Compound & Space group & System & experiment & Method & Remark & Cell volume per atom [Å^3/atom] \\
\hline
orthorhombic Zr$_{3}$S$_{4}$ & #65 & - & - & PET-OMat-S (machine-learned potential) & - & 19.6 \\
vacancy-ordered double perovskite Rb$_{2}$TeBr$_{6}$ & #225 & - & - & MACE-MPA-0 (machine-learned potential) & - & 38.4 \\
monoclinic CuAgO$_{2}$ & #12 & -3% biaxial strain in the (001) plane & unstrained CuAgO2 (R-3m): volume 12.39 Å³/atom (diffraction) & PBE+rVV10L & - & 12.0 \\
SnSiGe2 & P3m1 & P3m1 order with 100% unlike pairs & - & PET-OMat-S (machine-learned potential) & - & 25.8 \\
trigonal MoSiC$_{2}$ & #156 & - & - & AM05 & - & 11.5 \\
tetragonal BiEu$_{2}$SrSb$_{4}$ & #140 & - & - & PBE+U & - & 32.5 \\
trigonal TaW$_{2}$ & #164 & - & - & EAM (force field) & - & 16.5 \\
cubic SnNi$_{4}$V$_{4}$Si$_{3}$ & #215 & -2.4% uniaxial strain along [111] & - & PBE & - & 14.4 \\
Hf$_{4}$ZnSn & C2/m, no. 12 & +3% biaxial strain parallel to (001) & - & PBEsol & - & 20.9 \\
AlGaN2 & P4/mmm & - & - & PBE+D3 & - & 9.0 \\
orthorhombic Fe$_{5}$Mn$_{3}$ & #35 & - & - & PET-OMat-S (machine-learned potential) & - & 11.3 \\
rock-salt BaTe & Fm-3m & +1.2% uniaxial strain along [001] & unstrained BaTe (Fm-3m): volume 42.62 Å³/atom (diffraction) & PET-OMat-S (machine-learned potential) & - & 45.0 \\
orthorhombic HgZnSTe & #25 & - & - & LDA & - & 25.8 \\
orthorhombic Fe$_{3}$Mo$_{3}$ZrSi$_{6}$ & #35 & at 20 GPa & - & SevenNet-0 (machine-learned potential) & not the ground state & 12.8 \\
orthorhombic VZrSiGe & #25 & +1.2% biaxial strain in the (001) plane & - & MACE-MPA-0 (machine-learned potential) & doubtful: it relaxed to a cell whose proportions differ from the given one's by over 8% & 17.0 \\
orthorhombic TiSi & #65 & +0.8% uniaxial strain along [001] & - & PBEsol & - & 14.1 \\
cubic PtSi & #225 & at 12 GPa & PtSi (Pnma) at ambient pressure: volume 14.79 Å³/atom (diffraction) & PBE & - & 15.1 \\
monoclinic Ni$_{2}$TiCoGe$_{4}$ & #6 & +2% biaxial strain in the (100) plane & - & PBEsol & - & 14.2 \\
orthorhombic Nb$_{2}$ZrHfSi$_{4}$ & #47 & at 6 GPa & - & PBEsol & - & 15.7 \\
MnP-type SnPd & - & +1% biaxial strain in the (100) plane & unstrained SnPd (Pnma): volume 18.74 Å³/atom (diffraction) & PBEsol & - & 19.1 \\
Cs2NaLaCl6 & I4/mmm & - & - & vdW-DF-cx & - & 33.0 \\
tetragonal ZnSn$_{2}$CdO$_{4}$ & #107 & - & - & PBE+D3(BJ) & - & 17.0 \\
orthorhombic Mo$_{3}$WTe$_{8}$ & #25 & +2% biaxial strain in the (010) plane & - & r²SCAN+rVV10 & - & 26.6 \\
orthorhombic PbCoH$_{3}$ & #63 & - & - & LDA & - & 10.3 \\